Calculated properties

formula	symmetry	system	functional	remark	theoretical band-gap energy [eV]	measured
3R-MoSe2	#160	[11-20] axis strained uniaxially by -2%	GLLB-SC	-	1.51	MoSe2 (3-layer polytype, R3m): optical gap 1.4 eV (nanostructure, 2 layers, 4 K, photoluminescence)
Ba4PBiO	#107	shear strain of +2.25% between the [100] and [001] directions	HSEsol	-	1.03	-
Y2CuO2	I4/mmm	on the lattice of Y2AuO2	HSE06 hybrid DFT	-	0.00	-
SrNiSO6	#149	-	PBEsol+DMFT	-	1.57	-
HfPt2Ga	P63/mmc	on the lattice of TiPt2Ga	HSEsol	-	0.00	-
GaO	Imm2	+0.5% uniaxial strain along [010]	HSE06 hybrid DFT	-	2.81	-
As4S5	P21/m	at 2 GPa	PBE0-1/3	-	3.43	-
Ba3ZnO4	#167	-	evGW@r2SCAN	-	3.89	-
Hf2IrPd	#225	lattice parameters set to Hf2MnPd values	DFT (PBEsol)	-	0.00	-
Ga4BP5	#160	-	DD-RSH-CAM	-	1.44	-
C2BrNO	#2	-	r2SCAN+D3(BJ)	-	3.23	-
AuCu2Zn	#47	-	HSE06 hybrid DFT	-	0.00	-
TiTaPtAl5	#25	-	HISS	-	0.00	-
CoNiB2	Amm2	at 8 GPa	DFT (PBEsol)	-	0.00	-
Y2O2Te	#164	-	HSE06 hybrid DFT	-	1.47	-
CsCaCO3F	#187	-	evGW0@r2SCAN	-	7.20	-
BaTiAs2	#194	+3.6% biaxial strain parallel to (0001)	HSE06 hybrid DFT	-	0.00	-
Fe5Ni	#123	[001] axis strained uniaxially by -1.5%	r2SCAN meta-GGA	not the ground state	0.00	-
Y2ZrAg3	#164	lattice parameters set to Y2ZrRh3 values	N12	-	0.00	-
CsRbNaAlH6	#216	-	LAK	-	2.91	-
Ca6MgCd3Ga2	#107	-	DFT (PBEsol)	-	0.00	-
Nb3MoS8	#160	+3% biaxial strain parallel to (0001)	SOGGA11	-	0.00	-
Pb4CdSTe4	#166	[1-100] axis strained uniaxially by +3%	HSE06 hybrid DFT	-	0.95	-
MgCdO2	R-3m	-	M05-2X	-	6.56	-
KRbLaSbSe4	#10	-	HSE06 hybrid DFT	-	1.85	-
Ti2TaVC4	#166	-	DFT (PBEsol)	-	0.00	-
La2PtCuGe2	#187	-	HSE06 hybrid DFT	-	0.00	-
chalcopyrite MgSiP2	#122	-	HSE06 hybrid DFT	-	2.01	band gap 2.2 eV
Mg2Cd3S5	#166	-	HSE06 hybrid DFT	-	2.05	-
AgPbBr3	#6	-1.2% biaxial strain parallel to (001)	HSE06 hybrid DFT	-	3.41	-
MgSe2	#140	-	HSE06 hybrid DFT	-	0.51	-
MgPbC4N4S4	#82	-	DFT-LDA	doubtful: it relaxed to a cell whose proportions differ from the given one's by over 8%	1.88	-